Computed values

[r2SCAN+rVV10] TiMn₄Ga₂Sn in I4/mmm: atomic volume = 15 Å^3/atom
[r2SCAN+rVV10] NaSbO₂(OH)₂ in Fdd2: atomic volume = 9 Å^3/atom
[r²SCAN] VFe2Ru in P4mm: atomic volume = 13 Å^3/atom
[r2SCAN+U] PbMn₁₅O₁₆ in I4̄2m: atomic volume = 14 Å^3/atom
[r²SCAN] PdCr₂O₄ in I4₁/amd: atomic volume = 11 Å^3/atom
[GGA-PBE] Ti₂NiCu in P2₁/m: atomic volume = 14 Å^3/atom
[HSE] macedonite (lead titanate): atomic volume = 14 Å^3/atom [measured: volume 12.67 Å³/atom (158 K, diffraction)]
[GGA-PBE] NaOH (sodium hydroxide) in P4₁22: atomic volume = 13 Å^3/atom [measured: NaOH (P21/m): volume 10.98 Å³/atom (diffraction)]
[r²SCAN] PbTa₂O₆ (lead metatantalate) in P4/mmm: atomic volume = 14 Å^3/atom
[r2SCANh] Na₂PdH₄ in P4/mmm: atomic volume = 13 Å^3/atom
[rev-vdW-DF2] LuThTeBr₅ in Pm: atomic volume = 31 Å^3/atom
[GGA-PBE] Cu₅FeS₁₂ in P2/m, spin-paired calculation: atomic volume = 16 Å^3/atom
[r²SCAN] BAs (boron arsenide) in R3m: atomic volume = 14 Å^3/atom [measured: BAs (F-43m): volume 13.63 Å³/atom (diffraction)]
[r²SCAN] Y₂Rh₃Ir₂B₄ in Fmmm: atomic volume = 14 Å^3/atom
[HSE] NaCuSnSe₂ in P4/nmm: atomic volume = 23 Å^3/atom
[r2SCAN+rVV10] Ba4HgCdP4 in Cm: atomic volume = 30 Å^3/atom
[GGA-PBE] NiIrB in Fdd2: atomic volume = 11 Å^3/atom
[r²SCAN] glaserite-type K₃ScV₂O₈: atomic volume = 15 Å^3/atom [measured: volume 15.36 Å³/atom (293 K, diffraction)]
[GGA-PBE] K₃Zn₂F₇ in I4/mmm: atomic volume = 15 Å^3/atom [measured: volume 14.60 Å³/atom (diffraction)]
[HSE] HgReCl₆ in R3: atomic volume = 31 Å^3/atom
[r2SCAN+rVV10] CdI2-type tin diselenide: atomic volume = 26 Å^3/atom [measured: volume 25.64 Å³/atom (diffraction)]
[r2SCAN+rVV10] SbF₅ (antimony pentafluoride) in P6₃/mmc: atomic volume = 16 Å^3/atom
[GGA-PBE] La2WO6 in C2/c: atomic volume = 15 Å^3/atom [measured: La2WO6 (Pmn21): volume 15.04 Å³/atom (298 K, diffraction)]
[r²SCAN] ScTaVB₆ in P6̄m2, spin-paired calculation: atomic volume = 9 Å^3/atom
[r²SCAN] TlNbTe₂ in P3̄m1: atomic volume = 28 Å^3/atom
[HSE] BeNH (beryllium imide) in P4/nmm: atomic volume = 8 Å^3/atom
[r2SCAN+rVV10] ZnFe2Se4 in I-4: atomic volume = 23 Å^3/atom
[r2SCAN+rVV10] Ba(AsF₆)₂ (barium hexafluoroarsenate) in P4̄m2: atomic volume = 16 Å^3/atom
[r²SCAN] Ba₃Zr₃O₆N₂ in C2/m: atomic volume = 16 Å^3/atom
[r2SCAN+rVV10] Zr₃ON₃Br in Cmcm: atomic volume = 15 Å^3/atom
[GGA-PBE] TmNi3BeB in P6/mmm: atomic volume = 12 Å^3/atom
[r²SCAN] CuCoF₆ in R3̄: atomic volume = 11 Å^3/atom